First-principles data

We ran PET-OMAD-S+D3(BJ) (machine-learned potential) on BiSbSe<sub>2</sub>Te (R3m, No. 160) and found that its elastic tensor component C<sub>44</sub> is 40.60 GPa.
We ran MACE-MPA-0 (machine-learned potential) on La<sub>3</sub>ScO<sub>6</sub> (R3, No. 146) and found that its elastic tensor component C<sub>44</sub> is 32.96 GPa, its isotropic Poisson ratio (VRH) is 0.300, its aggregate compressional wave velocity V<sub>P</sub> is 5.423 km/s, its transverse wave speed c<sub>T</sub> in a polycrystalline solid is 2.898 km/s and its Debye characteristic temperature from elastic data is 368.9 K.
We ran LDA on MgNi<sub>2</sub>Ga (Fm-3m, No. 225) and found that its elastic tensor component C<sub>44</sub> is 107.3 GPa and its isotropic Poisson ratio (VRH) is 0.349.
We ran SevenNet-l3i5 (machine-learned potential) on Ga<sub>3</sub>AlPSb<sub>3</sub> (P3m1, No. 156) and found that its elastic tensor component C<sub>44</sub> is 18.66 GPa, its isotropic Poisson ratio (VRH) is 0.299, its empirically predicted hardness H<sub>V</sub> is 3.095 GPa, its aggregate compressional wave velocity V<sub>P</sub> is 3.859 km/s, its transverse wave speed c<sub>T</sub> in a polycrystalline solid is 2.066 km/s and its Debye characteristic temperature from elastic data is 228.0 K.
When In4GaAl2P7 (R3m) is calculated with MACE-MPA-0+D3(BJ) (machine-learned potential), the elastic tensor component C<sub>44</sub> is 29.84 GPa, the isotropic Poisson ratio (VRH) is 0.313, the empirically predicted hardness H<sub>V</sub> is 5.277 GPa, the aggregate compressional wave velocity V<sub>P</sub> is 5.624 km/s, the transverse wave speed c<sub>T</sub> in a polycrystalline solid is 2.936 km/s and the Debye characteristic temperature from elastic data is 341.9 K.
We ran PET-OMat-S (machine-learned potential) on SnSi2Ge3 (I-4m2) and found that its elastic tensor component C<sub>44</sub> is 48.23 GPa.
When CdZnSe<sub>2</sub> (P3m1, No. 156) is calculated with PET-OMat-S (machine-learned potential), the elastic tensor component C<sub>44</sub> is 17.25 GPa.
When ScZnAlO<sub>4</sub> (R3m, No. 160) is calculated with MACE-MPA-0 (machine-learned potential), the elastic tensor component C<sub>44</sub> is 58.72 GPa.
When Y<sub>6</sub>GaAlC<sub>2</sub> (P4/mmm, No. 123) is calculated with PET-OMat-S (machine-learned potential), the elastic tensor component C<sub>44</sub> is 59.66 GPa.
We ran PET-OMat-S (machine-learned potential) on Ta<sub>2</sub>Cu (P4/mmm, No. 123) and found that its elastic tensor component C<sub>44</sub> is 39.61 GPa, its isotropic Poisson ratio (VRH) is 0.395, its aggregate compressional wave velocity V<sub>P</sub> is 4.053 km/s, its transverse wave speed c<sub>T</sub> in a polycrystalline solid is 1.689 km/s and its Debye characteristic temperature from elastic data is 216.8 K.
When Zn2SnGeO6 (R3) is calculated with SevenNet-l3i5 (machine-learned potential), the elastic tensor component C<sub>44</sub> is 71.91 GPa.
When CdZnS2 (P3m1) is calculated with PET-OMAD-S+D3(BJ) (machine-learned potential), the elastic tensor component C<sub>44</sub> is 18.68 GPa, the isotropic Poisson ratio (VRH) is 0.357, the aggregate compressional wave velocity V<sub>P</sub> is 4.619 km/s, the transverse wave speed c<sub>T</sub> in a polycrystalline solid is 2.175 km/s and the Debye characteristic temperature from elastic data is 263.1 K.
When PbSi5C6 (P3m1) is calculated with PET-OMat-S (machine-learned potential), the elastic tensor component C<sub>44</sub> is 107.0 GPa.
We ran PET-OMat-S (machine-learned potential) on Ge<sub>7</sub>C (P3m1, No. 156) and found that its elastic tensor component C<sub>44</sub> is 40.45 GPa, its isotropic Poisson ratio (VRH) is 0.229, its empirically predicted hardness H<sub>V</sub> is 6.587 GPa, its aggregate compressional wave velocity V<sub>P</sub> is 4.899 km/s, its transverse wave speed c<sub>T</sub> in a polycrystalline solid is 2.904 km/s and its Debye characteristic temperature from elastic data is 347.7 K.
We ran SevenNet-0 (machine-learned potential) on VZrCN (R3m, No. 160) and found that its elastic tensor component C<sub>44</sub> is 62.77 GPa, its isotropic Poisson ratio (VRH) is 0.383, its aggregate compressional wave velocity V<sub>P</sub> is 7.020 km/s, its transverse wave speed c<sub>T</sub> in a polycrystalline solid is 3.056 km/s and its Debye characteristic temperature from elastic data is 465.4 K.
We ran SevenNet-l3i5+D3(BJ) (machine-learned potential) on LaBiAl<sub>2</sub>O<sub>6</sub> (P4/mmm, No. 123) and found that its elastic tensor component C<sub>44</sub> is 143.2 GPa, its isotropic Poisson ratio (VRH) is 0.272, its aggregate compressional wave velocity V<sub>P</sub> is 6.901 km/s, its transverse wave speed c<sub>T</sub> in a polycrystalline solid is 3.865 km/s and its Debye characteristic temperature from elastic data is 579.5 K.
When Ba (Im-3m, No. 229) is calculated with PBE, the elastic tensor component C<sub>44</sub> is 10.42 GPa, the isotropic Poisson ratio (VRH) is 0.233, the aggregate compressional wave velocity V<sub>P</sub> is 2.149 km/s, the transverse wave speed c<sub>T</sub> in a polycrystalline solid is 1.267 km/s and the Debye characteristic temperature from elastic data is 104.8 K. Measurements on it find a C44 of 9.5 GPa (single crystal), a Poisson's ratio of 0.276 (bcc (A2)), a longitudinal speed of sound of 2080 m/s (bcc, 293 K), a transverse speed of sound of 1160 m/s (W type (bcc)) and a Debye temperature of 110 K (bcc).
We ran MACE-MPA-0 (machine-learned potential) on SmNiFeGa<sub>2</sub> (I-4m2, No. 119) (remark: not the ground state) and found that its elastic tensor component C<sub>44</sub> is 20.55 GPa, its isotropic Poisson ratio (VRH) is 0.354, its aggregate compressional wave velocity V<sub>P</sub> is 3.687 km/s, its transverse wave speed c<sub>T</sub> in a polycrystalline solid is 1.752 km/s and its Debye characteristic temperature from elastic data is 226.6 K.
We ran LDA+U on H2NiO2 (P-3m1) and found that its elastic tensor component C<sub>44</sub> is 43.52 GPa, its largest atomic spin magnetic moment is 1.679 μB and its isotropic Poisson ratio (VRH) is 0.252. As measured, it has an ordered moment of 2 μB (beta, brucite type, powder, for Ni, neutron diffraction).
When CaSnNCl (R3m, No. 160) is calculated with PET-MAD-S 1.6 (machine-learned potential), the elastic tensor component C<sub>44</sub> is 6.93 GPa, the isotropic Poisson ratio (VRH) is 0.293, the aggregate compressional wave velocity V<sub>P</sub> is 3.524 km/s, the transverse wave speed c<sub>T</sub> in a polycrystalline solid is 1.905 km/s and the Debye characteristic temperature from elastic data is 227.5 K.
When ZrAlC2 (P4/mmm) is calculated with PET-OMAD-S (machine-learned potential), the elastic tensor component C<sub>44</sub> is 72.46 GPa, the isotropic Poisson ratio (VRH) is 0.272, the aggregate compressional wave velocity V<sub>P</sub> is 8.079 km/s, the transverse wave speed c<sub>T</sub> in a polycrystalline solid is 4.524 km/s and the Debye characteristic temperature from elastic data is 664.1 K.
We ran MACE-MPA-0 (machine-learned potential) on Zr<sub>3</sub>CN<sub>2</sub> (I4/mmm, No. 139) and found that its elastic tensor component C<sub>44</sub> is 145.6 GPa, its isotropic Poisson ratio (VRH) is 0.230, its aggregate compressional wave velocity V<sub>P</sub> is 8.251 km/s, its transverse wave speed c<sub>T</sub> in a polycrystalline solid is 4.886 km/s and its Debye characteristic temperature from elastic data is 695.1 K.
We ran PBEsol on Ni2AuSn (Fm-3m) and found that its elastic tensor component C<sub>44</sub> is 75.30 GPa and its isotropic Poisson ratio (VRH) is 0.417.
We ran MACE-MPA-0 (machine-learned potential) on La<sub>2</sub>TiGaO<sub>6</sub> (P4/mmm, No. 123) and found that its elastic tensor component C<sub>44</sub> is 81.96 GPa.
When PdNi<sub>2</sub> (P-3m1, No. 164) is calculated with EAM (force field), the elastic tensor component C<sub>44</sub> is 47.08 GPa, the isotropic Poisson ratio (VRH) is 0.336, the aggregate compressional wave velocity V<sub>P</sub> is 4.662 km/s, the transverse wave speed c<sub>T</sub> in a polycrystalline solid is 2.319 km/s and the Debye characteristic temperature from elastic data is 334.0 K.
When HgCdS<sub>2</sub> (P3m1, No. 156) is calculated with SevenNet-l3i5+D3(BJ) (machine-learned potential), the elastic tensor component C<sub>44</sub> is 10.57 GPa, the isotropic Poisson ratio (VRH) is 0.399, the aggregate compressional wave velocity V<sub>P</sub> is 3.480 km/s, the transverse wave speed c<sub>T</sub> in a polycrystalline solid is 1.426 km/s and the Debye characteristic temperature from elastic data is 162.8 K.
When In3PAs2 (P3m1) is calculated with PET-OMat-S (machine-learned potential), the elastic tensor component C<sub>44</sub> is 24.09 GPa, the isotropic Poisson ratio (VRH) is 0.271, the empirically predicted hardness H<sub>V</sub> is 4.179 GPa, the aggregate compressional wave velocity V<sub>P</sub> is 4.162 km/s, the transverse wave speed c<sub>T</sub> in a polycrystalline solid is 2.332 km/s and the Debye characteristic temperature from elastic data is 252.8 K.
We ran PET-OMat-S (machine-learned potential) on W<sub>4</sub>Ag (I4/mmm, No. 139) and found that its elastic tensor component C<sub>44</sub> is 97.89 GPa, its isotropic Poisson ratio (VRH) is 0.344, its aggregate compressional wave velocity V<sub>P</sub> is 4.309 km/s, its transverse wave speed c<sub>T</sub> in a polycrystalline solid is 2.104 km/s and its Debye characteristic temperature from elastic data is 276.1 K.
When Ru (Fm-3m) is calculated with optB86b-vdW, the elastic tensor component C<sub>44</sub> is 250.2 GPa, the isotropic Poisson ratio (VRH) is 0.258, the aggregate compressional wave velocity V<sub>P</sub> is 6.846 km/s, the transverse wave speed c<sub>T</sub> in a polycrystalline solid is 3.911 km/s and the Debye characteristic temperature from elastic data is 542.6 K. When Ru (P63/mmc) is measured, the longitudinal speed of sound is 6728 m/s, or 6.728 km/s (polycrystal, 293 K), the transverse speed of sound is 3668 m/s (polycrystal, 293 K) and the Debye temperature is 600 K (0 K). When Ru (hcp, P63/mmc) is measured, the Poisson's ratio is 0.25 (298 K, annealed).
We ran MACE-MPA-0 (machine-learned potential) on MoCoAl<sub>2</sub> (P4/mmm, No. 123) and found that its elastic tensor component C<sub>44</sub> is 102.0 GPa, its isotropic Poisson ratio (VRH) is 0.326, its aggregate compressional wave velocity V<sub>P</sub> is 6.335 km/s, its transverse wave speed c<sub>T</sub> in a polycrystalline solid is 3.222 km/s and its Debye characteristic temperature from elastic data is 453.9 K.
We ran optB86b-vdW on Pt (Fm-3m, No. 225) and found that its elastic tensor component C<sub>44</sub> is 71.50 GPa. Measurements on it find a C44 of 76.5 GPa (fcc).
When InBNAs (R3m, No. 160) is calculated with PET-OMat-S (machine-learned potential), the elastic tensor component C<sub>44</sub> is 26.13 GPa.